In4GaP4As(100) slab (Imm2), film 4.1 angstroms in thickness
functional: TM
remark: doubtful: it includes the strain energy of another functional's geometry
γ_surf: 0.6 J/m^2

PtAu(100) slab (Cmmm), film 6.9 angstroms in thickness
functional: DFT (r2SCAN)
DOS within ~0.2 eV of EF: 0.758 states/eV per atom

Pd4CuAl3 (P4/mmm), neutral palladium-on-aluminum antisite (14-fold site), 32-site supercell
functional: DFT (r2SCAN)
DOS within ~0.4 eV of EF: 0.331 states/eV per atom

CaTlI3, lead incorporated on the thallium sublattice in a sheet, sublattice concentration 1/6
functional: hybrid DFT (HSE06)
calculated widest band gap in the vicinity of the Fermi level: 2.160 eV
calculated energy of the lowest unoccupied state relative to the highest occupied state: 1.647 eV
net magnetic moment of the simulation cell (spin only): 1 μ_B
highest spin magnetic moment among all atomic sites: 0.458 μ_B

Sr4Cu2Al3(110) slab (C2/m), film 7.8 angstroms in thickness
functional: DFT (r2SCAN)
vacuum work function: 2.5 eV

ZnTe (zinc telluride), hafnium incorporated on the zinc sublattice, sublattice concentration 1/16
functional: WC
remark: doubtful: it includes the strain energy of another functional's geometry
substitution energy E_sub: 1.8 eV

MnAu2Ag (I-4m2)
functional: DFT (r2SCAN)
V/N: 17 Å3/atom

Ag2HgI4 (silver tetraiodomercurate(II)) (I-42m), (101) facet, film 11.3 angstroms in thickness
functional: DFT (r2SCAN)
ionization potential: 6.2 eV

K2NbRuO6 (Fm-3m), neutral missing niobium atom, 40-site supercell
functional: DFT (r2SCAN)
mean radial displacement of the defect's first coordination shell (positive outward): 0.233 Å
max. displacement of host atoms: 0.311 Å

diamond cubic tin, substitutional aluminum, with 3.12% aluminum
functional: rev-vdW-DF2
remark: doubtful
DOS within ~0.4 eV of EF: 0.159 states/eV per atom

In5GaAs2Sb4(100) slab (C2), film 6.7 angstroms in thickness
functional: HISS
calculated smallest valence-to-conduction band gap at the same k-point: 0.998 eV

Fe2O3 (R-3c)
functional: mBEEF
spin polarisation of the electronic states near the Fermi level: -29.37 %
highest spin magnetic moment among all atomic sites: 3.056 μ_B
lab value: ordered moment = 4.6 μB (for Fe)